Computed values

HSE12s predicts that AlNi2Ti2 (100) (#127) (10.1 Å film) has a work function of 3.86 eV.

r2SCAN+D3(BJ) predicts that MoSCl3 (P-1) has a largest spin moment on one atom of 0.763 μB.

DFT (LDA) predicts that AlNi8 (001) (#139) (7.0 Å film) has a density of states within about 0.2 eV of the Fermi level of 1.705 states/eV per atom, a spin polarisation near the Fermi level of -59.21 % and a largest spin moment on one atom of 0.475 μB.

DFT-PBEsol predicts that Mo4Ti (#166) has a volume of 15.3 Å³/atom.

DFT-r2SCAN gives Li on the Ag site (Li_Ag) in Ga9Ag2Mg3 (#71) (16.7% Li) a density of states within about 0.4 eV of the Fermi level of 0.270 states/eV per atom.

HSEsol predicts that tetragonal LaVO4 (I41/amd) has a theoretical widest gap near the Fermi level of 4.649 eV and a theoretical gap between filled and empty levels of 4.649 eV. Measurements on LaVO4 (monoclinic monazite, P21/c) find a band gap of 3.5 eV (powder).

MS1 predicts that a neutral H interstitial (H_i) in Ga2PtZr2 (#127) (30-atom cell, from the pure elements) (remark: doubtful: it includes the strain energy of another functional's geometry) has a formation energy of -0.27 eV.

SevenNet-0 (machine-learned potential) gives IrMnCrSi (#216) a volume of 12.8 Å³/atom.

DFT-PBEsol gives ordered MgSn0.5Si0.5P2 (#82) (remark: without LO-TO splitting) a highest zone-center phonon of 461 cm-1.

DFT-HSE06 predicts that La2Sb (101) (#129) (16.4 Å film) (remark: doubtful: it includes the strain energy of another functional's geometry) has a surface energy of 0.97 J/m2.

DFT-PBEsol predicts that Sc on the Ba site (Sc_Ba) (20-fold site) in β-K2SO4-type Ba2SiO4 (1 in 8) has a substitution energy of 2.11 eV.

DFT-HSE06 predicts that neutral Si on the Co site (Si_Co) (next to 2 Hf and 6 Si) in Ni2Co2Hf3Si5 (#25) (24-atom cell) has a density of states within about 0.4 eV of the Fermi level of 0.178 states/eV per atom.

PBEsol+SOC gives RhRb2Cs2O4 (#8) a largest spin moment on one atom of 1.526 μB and a largest orbital moment on one atom, in size of 0.087 μB.

MS0 gives a nanosheet of SnNbHfS6 (#149) (1 layer) a work function of 5.75 eV.

optB88-vdW gives InZnAuSc (110) (#216) (11.7 Å film) a theoretical band gap of 0.00 eV.

DFT-PBEsol gives YGe (#62) a theoretical band gap of 0.00 eV. Measurements on YGe (Cmcm) find a band gap of 0 eV (metallic, no gap).

HISS gives AlZnNi4Zr2 (10-10) (#164) (7.0 Å film) a theoretical band gap of 0.00 eV.

PET-MAD-S 1.6 (machine-learned potential) gives AlInN2 (Cmmm) a volume of 13.3 Å³/atom.

PBEsol+DMFT predicts that Cl on the Fe site (Cl_Fe) (site 2 of 2) in beta-FeSi2 (1 in 16) has a largest lasting moment of a d shell in the paramagnet of 0.131 μB and a largest instantaneous moment of a d shell of 1.577 μB.

DFT-PBEsol predicts that Hg4ScY (#2) has a volume of 22.2 Å³/atom.

DFT-HSE06 gives a neutral O vacancy (V_O) (site 1 of 2) in LuSi2NbO8 (#82) (60-atom cell) a theoretical widest gap near the Fermi level of 2.163 eV and a theoretical gap between filled and empty levels of 1.996 eV.

DFT-r2SCAN gives ZrSe2 (#29) a theoretical band gap of 0.92 eV. In the lab, ZrSe2 (P-3m1) shows a band gap of 1.18 eV.

DFT-r2SCAN predicts that a neutral O vacancy in VGeO4 (I-4) (30-atom cell) has a net spin moment of the cell of 5 μB and a largest spin moment on one atom of 1.237 μB.

MGGAC predicts that MnMgRb2F6 (#123) (remark: not the ground state) has a largest spin moment on one atom of 4.652 μB.